DFT results

Al2Ge2O7 (#15) / r2SCAN / volume 11 Å3/atom; vs experiment: volume 11.39 Å³/atom (diffraction)
Rb6Au2Se (#71) / r2SCAN+rVV10 / volume 45 Å3/atom
Ag2GeTeS2 (#36) / r2SCAN / volume 25 Å3/atom
PtCu3 (#221) / r2SCAN / volume 12 Å3/atom
Lu4Zr3O12 (#2) / r2SCAN / volume 13 Å3/atom
Y2ZnSi3 (Fddd) / r2SCAN / volume 19 Å3/atom
ZnBe2Te3 (#9) / HSE06+D3 / volume 23 Å3/atom
ordered Sn0.5Ge0.5O2 (#13) / r2SCAN / volume 10 Å3/atom
Li6MgH8 (Fm-3m) / r2SCAN / volume 9 Å3/atom
GeSiO4 (I-4) / r2SCAN / volume 15 Å3/atom
Ba2H3I (#164) / r2SCAN+rVV10 / volume 23 Å3/atom
Ti3Re2Ga (#123) / r2SCAN / volume 15 Å3/atom
HgGa4As4Se (#160) / r2SCAN+rVV10 / volume 24 Å3/atom
shirokshinite (K0.5Na0.5MgSi2O5F) / r2SCAN / volume 12 Å3/atom; vs experiment: volume 12.02 Å³/atom (diffraction)
Cs3TbF6 (#225) / r2SCAN+rVV10 / volume 24 Å3/atom; vs experiment: volume 23.53 Å³/atom (diffraction)
TaAu2 (#191) / r2SCAN / volume 17 Å3/atom
Mn3Fe26 (#160) / r2SCAN / volume 12 Å3/atom
double perovskite Sr2YSbO6 / r2SCAN / volume 14 Å3/atom
Ta2ZnGa2Al3 (P-4m2) / r2SCAN / volume 16 Å3/atom
SrPd2Ge2 (I4/mmm) / r2SCAN+rVV10 / volume 20 Å3/atom
Ti5Hg2C3 (#166) / r2SCAN / volume 14 Å3/atom
CuMoO4-III (#2) / r2SCAN+U / volume 11 Å3/atom; vs experiment: volume 11.13 Å³/atom (diffraction)
Zr5Pt3 (P63/mcm) / r2SCAN / volume 20 Å3/atom
Na2SnAs2S6 (#147) / r2SCAN+rVV10 / volume 22 Å3/atom
Hf4Al3 (P6/mmm) / r2SCAN / volume 19 Å3/atom
NiH (#225) / r2SCAN / volume 6 Å3/atom
CaAuTl (#63) / r2SCAN / volume 26 Å3/atom
V3S (#121) / r2SCAN / volume 12 Å3/atom; vs experiment: volume 12.86 Å³/atom (diffraction)
Mg2Mn3O7 (#2) / r2SCAN / volume 11 Å3/atom
Na2AuBi (#63) / r2SCAN / volume 27 Å3/atom
V3W2 (#12), no spin / r2SCAN / volume 14 Å3/atom
Li2WO4-IV (#15) / r2SCAN / volume 10 Å3/atom; vs experiment: volume 10.36 Å³/atom (diffraction)